{"compound": "Cu2ZnSiO4", "space_group": "P-3m1", "method": "SevenNet-l3i5 (machine-learned potential)", "lowest zone-centre optic mode frequency (negative when imaginary) [cm⁻¹]": 40.53}
{"compound": "Mg3SeTe2", "space_group": "I-4m2", "method": "DFT (LDA)", "remark": "without LO-TO splitting", "highest Γ-point phonon frequency [cm⁻¹]": 306}
{"compound": "AlCu", "space_group": "P-6m2, no. 187", "method": "DFT-PBE", "remark": "without LO-TO splitting", "highest Γ-point phonon frequency [cm⁻¹]": 302}
{"compound": "O6TeW", "space_group": "I4/m, no. 87", "method": "PBE0@PBE", "calculated bandgap energy [eV]": 3.37}
{"compound": "HgZnSSe", "space_group": "P3m1", "system": "-3% biaxial strain in the (0001) plane", "method": "SevenNet-0 (machine-learned potential)", "strain energy [meV atom⁻¹]": 11.89, "mean in-plane normal stress in the tension-positive convention [GPa]": -2.621}
{"compound": "HfVO4", "space_group": "Pc", "system": "at 7.5 GPa", "method": "optB88-vdW", "density of states N(E) averaged over approximately EF ± 0.4 eV [states/eV per atom]": 0.321, "spin polarization near the Fermi level [%]": 97.82, "largest on-site spin moment [μ_B]": 0.948}
{"compound": "C4Si3Sn", "space_group": "P-43m, no. 215", "method": "DFT (LDA)", "reciprocal of the direction-averaged inverse hole effective mass [m_e]": 0.582, "Hill-averaged shear modulus GH [GPa]": 164.6, "polycrystalline Young's modulus (Hill) [GPa]": 389.6, "second-order elastic constant C11 [GPa]": 356.7, "second-order elastic constant C12 [GPa]": 129.3}
{"compound": "TeZn", "system": "+0.8% uniaxial strain along [001]", "method": "DFT-PBE", "remark": "without LO-TO splitting", "highest Γ-point phonon frequency [cm⁻¹]": 169, "measured": "unstrained TeZn (zinc blende, F-43m): highest zone-centre phonon 177 cm⁻¹ (single crystal, 300 K, off-resonance Raman)"}
{"compound": "Ag2AlCu", "space_group": "P4/mmm, no. 123", "method": "MACE-MPA-0 (machine-learned potential)", "V/N [Å³ per atom]": 15.6}
{"compound": "CaCd2P2", "space_group": "P-3m1, no. 164", "system": "-1.6% uniaxial strain along [11-20]", "method": "DFT-PBEsol", "remark": "without LO-TO splitting", "highest Γ-point phonon frequency [cm⁻¹]": 259}
{"compound": "FeCo2C", "space_group": "Pnma", "method": "DFT-PBE", "largest on-site spin moment [μ_B]": 2.120}
{"compound": "Mg2CdCaTe4", "space_group": "Cm", "method": "DFT-r2SCAN", "V/N [Å³ per atom]": 36.7}
{"compound": "LaLiO7Sb2", "space_group": "I-4m2, no. 119", "system": "-3% biaxial strain in the (001) plane", "method": "DFT (LDA)", "electron effective mass m* [m_e]": 0.26}
{"compound": "S2Zr", "system": "ultrathin sheet, -1.5% uniaxial strain along a shortest lattice vector", "method": "DFT-PBE", "lowest zone-centre optic mode frequency (negative when imaginary) [cm⁻¹]": 144.1}
{"compound": "InGaN2", "space_group": "P3m1", "method": "GW (G₀W₀@PBE)", "calculated bandgap energy [eV]": 0.92, "measured": "In0.5Ga0.5N (alloy, wurtzite, P63mc): band gap 1.75 eV (film, 295 K, optical absorption)"}
{"compound": "Pb2SSe", "space_group": "P4/mmm, no. 123", "method": "DFT (LDA)", "D_calc [g cm⁻³]": 8.268, "nearest-neighbor distance averaged over all atoms [Å]": 2.977, "lattice constant a [Å]": 4.210, "lattice parameter c [Å]": 5.955, "average of the 6 shortest interatomic distances from the Pb site [Å]": 2.977}
{"compound": "Cd3Y", "space_group": "Fm-3m, no. 225", "system": "at 3 GPa", "method": "DFT-r2SCAN", "lattice constant a [Å]": 7.034, "D_calc [g cm⁻³]": 8.133, "nearest-neighbor distance averaged over all atoms [Å]": 3.046, "measured": "Cd3Y (Fm-3m) at ambient pressure: a = 7.412 Å (diffraction)"}
{"compound": "T2-B2Mo5Si", "method": "DFT-r2SCAN", "V/N [Å³ per atom]": 12.6, "measured": "volume 12.46 Å³/atom (diffraction)"}
{"compound": "N2OSiTi", "space_group": "P2_1, no. 4", "system": "+3% biaxial strain in the (001) plane", "method": "PW91", "calculated smallest valence-to-conduction band gap at the same k-point [eV]": 2.340}
{"compound": "MgO4Zn3", "space_group": "P3m1, no. 156", "system": "+2.4% biaxial strain in the (0001) plane", "method": "DFT-PBEsol", "relative change in the (0001) interplanar spacing [%]": -2.775}
{"compound": "Fe4PbSi3", "space_group": "R3, no. 146", "system": "on the lattice of Fe4GeSi3", "method": "DFT-PBEsol", "calculated bandgap energy [eV]": 0.00}
{"compound": "BiSbSe3", "space_group": "R3m", "method": "DFT (LDA)", "V/N [Å³ per atom]": 26.1}
{"compound": "cubic BaTiO3", "space_group": "Pm-3m", "method": "vdW-DF-C09", "V/N [Å³ per atom]": 12.6, "measured": "volume 12.89 Å³/atom (diffraction)"}
{"compound": "NbO8TiV2", "space_group": "Cmm2, no. 35", "method": "DFT-PBE", "calculated bandgap energy [eV]": 0.00}